compound, space group, case, functional, remark, result, measured
HfN2Ti, P4/mmm, "Nb substitutional on Hf (NbHf), 1 in 8", DFT (PBEsol), -, density of states within about 0.4 eV of the Fermi level 0.383 states/eV per atom, -
MoS2Se2Ta, P3m1, "Te substitutional on Se (TeSe) (next to 3 Mo), 1 in 8", PBE+D3(BJ), doubtful, density of states within about 0.4 eV of the Fermi level 0.365 states/eV per atom, -
As7B5PSc3, Pm, -, DFT (r2SCAN), -, density of states within about 0.4 eV of the Fermi level 0.248 states/eV per atom, -
Cu2GeSiSr2, Pmm2, -, revPBE+D3(BJ), -, density of states within about 0.4 eV of the Fermi level 0.528 states/eV per atom, -
bcc Fe, Im-3m, -, PBE+SOC, -, density of states within about 0.4 eV of the Fermi level 0.938 states/eV per atom; largest spin moment on one atom 2.241 μB, "ordered moment = 2.2 μB (for Fe, neutron scattering)"
NbSe4W, P-3m1, "Bi substitutional on Nb (BiNb), 16.7% Bi", rev-vdW-DF2, -, density of states within about 0.4 eV of the Fermi level 0.363 states/eV per atom, -
B4Co3FeY2, C222, -, DFT (PBEsol), -, density of states within about 0.4 eV of the Fermi level 0.436 states/eV per atom; energy of mixing from YCo2B2 and YFe2B2 in the I4/mmm structure -6.246 meV/atom, -
AgCoCu, P3m1, -, DFT (PBEsol), not the ground state, density of states within about 0.4 eV of the Fermi level 0.858 states/eV per atom; spin polarisation near the Fermi level -63.06 %; largest spin moment on one atom 1.677 μB, -
Nb6PbSn, Pm-3, "In substitutional on Sn (InSn), 1 in 4", LAK, doubtful, density of states within about 0.4 eV of the Fermi level 1.018 states/eV per atom, -
CSi4, I-4m2, -, GFN1-xTB (tight binding), -, density of states within about 0.4 eV of the Fermi level 0.141 states/eV per atom, -
MoNbS2Se2, P-6m2, "neutral Nb on the Mo site (NbMo), 24-atom cell", LDA (VWN), doubtful, density of states within about 0.4 eV of the Fermi level 0.526 states/eV per atom, -
C2Mo3N2Nb, P3m1, "O substitutional on N (ON) (next to 3 Mo and 3 Nb), under +1.2% of biaxial strain in the (0001) plane, 1 in 8", DFT (PBE), -, density of states within about 0.4 eV of the Fermi level 0.332 states/eV per atom, -